[GGA-PBEsol] rutile TiO2, -1% equibiaxial strain in (001): volume = 10 Å^3/atom [observed: unstrained TiO2 (P42/mnm): volume 10.39 Å³/atom (300 K, diffraction)]
[PW91] fluorite-type CoSi2, pressure: 12 GPa: frequency of the lowest Γ-point optical mode (negative values denote imaginary frequencies) = 359.8 1/cm
[PBE0] wurtzite SiGe [P63mc], +3% biaxial strain in the (0001) plane: computed minimum vertical band gap = 1.247 eV
[PET-MAD-S 1.6 (machine-learned potential)] In3NPAs [No. 156] (remark: without LO-TO splitting): highest phonon wavenumber at q = 0 (without LO–TO splitting) = 514 1/cm